{"formula": "LiAuSb", "sg": "F-43m", "xc": "DFT (r2SCAN)", "cell volume per atom [Å^3/atom]": 21.6}
{"formula": "InMoO₄", "sg": "#65", "xc": "DFT (r2SCAN)", "cell volume per atom [Å^3/atom]": 12.0}
{"formula": "Sc₂TeS₂", "sg": "#70", "xc": "DFT (r2SCAN)", "cell volume per atom [Å^3/atom]": 24.4}
{"formula": "RbSm₂CuS₄", "sg": "#63", "xc": "hybrid DFT (HSE06)", "cell volume per atom [Å^3/atom]": 24.7, "observed": "volume = 24.17 Å³/atom (diffraction)"}
{"formula": "Na₂BaF₄", "sg": "#62", "case": "spin-unpolarized", "xc": "DFT (r2SCAN)", "cell volume per atom [Å^3/atom]": 15.1}
{"formula": "Hf₆NiAl₂", "sg": "#189", "xc": "DFT (r2SCAN)", "cell volume per atom [Å^3/atom]": 19.4}
{"formula": "La₂ZnO₄", "sg": "#64", "xc": "r²SCANh", "cell volume per atom [Å^3/atom]": 13.9}
{"formula": "Sr₂Ti₂As₂OF₂", "sg": "#139", "xc": "DFT (r2SCAN)", "cell volume per atom [Å^3/atom]": 17.8}
{"formula": "PbTiO₄", "sg": "#109", "xc": "DFT (r2SCAN)", "cell volume per atom [Å^3/atom]": 12.2}
{"formula": "BaNd2ZnO5", "sg": "I4/mcm", "xc": "DFT (r2SCAN)", "cell volume per atom [Å^3/atom]": 14.7, "observed": "volume = 14.72 Å³/atom (diffraction)"}
{"formula": "La₂YC", "sg": "#164", "xc": "DFT (r2SCAN)", "cell volume per atom [Å^3/atom]": 30.1}
{"formula": "Ba9Ge4O", "sg": "I4/m", "xc": "DFT (r2SCAN)", "cell volume per atom [Å^3/atom]": 36.3}